| crystal | space group | system | method | remark | volume [A^3/atom] | measured |
|---|---|---|---|---|---|---|
| Fe₆TlGe | P4/mmm | - | r2SCAN+rVV10 | - | 13 | - |
| BiInS₂ | R3m | - | r2SCAN | - | 28 | - |
| CsScBiH | P3m1 | - | SG4 | - | 34 | - |
| MgIn₂O₄ | Cmcm | - | MACE-MPA-0 (machine-learned potential) | - | 12 | - |
| HfInSe | P4/nmm | - | optB86b-vdW | - | 21 | - |
| Ta₂O₅ | Cmmm | - | r2SCAN+D3(BJ)-ATM | - | 14 | Ta2O5 (Pmmm): volume 12.73 Å³/atom (diffraction) |
| PbNb₂O₆ | C2/m | -3% biaxial strain parallel to (001) | MACE-MPA-0 (machine-learned potential) | - | 15 | unstrained PbNb2O6 (R3m): volume 13.62 Å³/atom (diffraction) |
| ZrVAg | P4/nmm | - | r2SCAN-L | - | 18 | - |
| Ti₂VSi₃ | Amm2 | at a pressure of 8 GPa | PBEsol | - | 13 | - |
| Ti₂RuAgAl₂ | P-6m2 | - | r2SCAN | - | 15 | - |
| ScInBiO2 | I4mm | +2.4% biaxial strain in the (001) plane | r2SCAN | - | 19 | - |
| Cd3HgTe4 | R3m | at 2 GPa | HSE06 | - | 34 | - |
| CdMgSe2 | Pmc21 | - | LDA | - | 26 | - |
| Ca₃SeSi₂C | Cmmm | - | TM | - | 27 | - |
| Mo₂N | R-3m | - | r2SCAN | - | 12 | Mo2N (I41/amd): volume 11.76 Å³/atom (diffraction) |
| CaZrP₂ | R-3m | - | PBEsol | - | 20 | - |
| Ba₂LaNbO₆ | C2/m | under uniaxial strain of +1% in the [010] direction | vdW-DF-C09 | - | 16 | unstrained Ba2LaNbO6 (C2/m): volume 15.61 Å³/atom (300 K, diffraction) |
| V2O5 | P-1 | at 6 GPa | r2SCAN | - | 12 | V2O5 (Pmmn) at ambient pressure: volume 12.80 Å³/atom (292 K, diffraction) |
| Na₂LiGaI₄ | I4/mmm | - | SCAN | - | 33 | - |
| Cd₇S₂Se₃Te₂ | R3m | - | HSE12s | - | 30 | - |
| TiNbGaC | P-3m1 | - | HSE06 | - | 14 | - |
| NaAg₂ScCl₆ | R-3 | under uniaxial strain of +2% in the [1-100] direction | r2SCAN | - | 24 | - |
| Ru₂AuAl₃ | P4/mmm | - | WC | - | 14 | - |
| wolframite NiWO₄ | - | +1% biaxial strain parallel to (001) | r2SCAN+rVV10 | not the ground state | 11 | unstrained NiWO4 (P2/c): volume 10.65 Å³/atom (diffraction) |